Computed values

Bi₂SrO₆ (space group P-31m), (2-1-11) slab; r²SCAN; surface energy 0.82 J m-2
PdFe₁₅ (space group Pm-3m); r²SCAN; maximum local magnetic moment 2.88 Bohr magnetons; μ_0M_s 2.48 T; absolute DOS spin polarization at EF 65 %; energy of the lowest non-ferromagnetic order relative to the ferromagnetic state 166 meV per magnetic atom
Ba2Tl (space group I4/mmm); optB86b-vdW; mean atomic volume 44.9 A^3/atom
Rh₂LaB₂ (space group Fddd); r²SCAN; density 8.06 g cm⁻³; energy above the convex hull of competing phases -9 meV/atom; cohesive energy per atom 6.20 eV per atom; electronic DOS g(EF) 0.38 per eV per atom
chalcopyrite ZnGeP2 (space group I-42d), (101) surface; r2SCAN+rVV10; surface energy 1.09 J m-2
MgSr₃O₄ (space group Amm2); HSE; calculated energy gap 3.81 eV
Ac₂Ca₅ (space group I4/mmm), (110) slab; r²SCAN; electron work function 2.73 eV
CaHgZn2S4 (space group I-42m); HSE; calculated minimum direct band gap 2.64 eV; calculated band gap including spin-orbit coupling 2.62 eV
Al₄CdAs₄S (space group R3m); HSE; calculated energy gap 2.24 eV
Ni₄CoBa₂Ge₄ (space group C2/m); r²SCAN; mean atomic volume 19.4 A^3/atom
YZr4N4 (space group I4/m), temperature: 1600; PET-MAD; max(αa, αb, αc) − min(αa, αb, αc) for 300–1600 K (MD, universal ML potential) 1.4 10⁻⁶/K
K4Zr5O12 (space group P-3m1); r²SCAN; net spin moment 0.00 μB/atom
Pd₄Ca₂Ge₃ (space group Cmce); r²SCAN; bulk modulus B0 106 GPa
cubic Ca₃AsN; the RPA on formation and cohesion (on r2SCAN's orbitals); RPA cohesive energy 3.63 eV per atom
VIrO₅ (space group C2/c); r2SCAN+U; bulk modulus B0 66 GPa
CrFeTeO₆ (space group P4₂nm); spin-polarised G0W0@r2SCAN; energy of the lowest unoccupied d state above the CBM (G0W0 from r2SCAN) 0.00 eV
InPd₄Si (space group Pmc2₁), (010) slab; r²SCAN; electron work function 4.37 eV
CaNaP (space group P-62m); r²SCAN; mean atomic volume 22.6 A^3/atom
Mo₂TaTi₂ (space group R-3m); r²SCAN; shear modulus 65 GPa; Young's modulus 175 GPa
Cu₅Ba₁₀O₁₇ (space group Immm); r²SCAN; mean atomic volume 16.1 A^3/atom
InLiO₂ (space group I4₁/amd); HSE; calculated energy gap 3.39 eV; vs measured: band gap = 4.0 eV (tetragonal, powder, UV-vis diffuse reflectance)
ZnSr₂S₃ (space group Pnma); HSE06, with r2SCAN's spin-orbit correction; calculated absorber band gap in the cell 3.33 eV
YCl3 (space group C2/m); r2SCAN+rVV10; ΔHf -2.68 eV per atom; vs measured: formation enthalpy = -1000 kJ/mol (single crystal, 298 K)
CuGa3P2Se2 (space group P-4m2); HSE; calculated energy gap 1.57 eV
AlScCO (space group P6₃mc); AFQMC on the volume (against r2SCAN); AFQMC volume correction 0.0 %
Be₂MgSe₃ (space group Cc); diffusion Monte Carlo on cohesion (with LDA's fixed nodes, against r2SCAN); DMC correction to the cohesive energy -0.10 eV per atom
VO (space group Pmmn), double counting: following, kelvin: 600; r2SCAN+DMFT at 600 K; smaller of the magnetic-ion shares of the valence and conduction band edge states in DMFT, taken as 0 when no gap exists or a wide band sets it 92 %
olivine-type SnMg₂Se₄; r2SCAN+rVV10; calculated energy gap 1.86 eV
MgAl2SiN4 (space group Pmn21), (210) surface; r2SCAN+rVV10; surface energy 2.53 J m-2
beta-Be₃N₂; AFQMC on cohesion (with the RPA's size correction); cohesive energy from auxiliary-field quantum Monte Carlo 5.25 eV per atom; relative correlation contribution to the cohesive energy 30 %
sinoite (Si₂ON₂); AFQMC on cohesion (with the RPA's size correction); cohesive energy from auxiliary-field quantum Monte Carlo 6.235 eV per atom; relative correlation contribution to the cohesive energy 34 %
Nb₃AlO₉ (space group C2/c); r²SCAN; net spin moment 0.00 μB/atom